How well do first-principles methods describe SnN2 (Pa-3)?

Lattice constant a: calculated: HSE06 5.06 Å; r2SCAN 5.087 Å | lab: 5.068 Å
Bulk modulus: calculated: r2SCAN 211 GPa; PET-OMAD-S (machine-learned potential) 194.9 GPa; PBEsol 195.2 GPa | lab: 219 GPa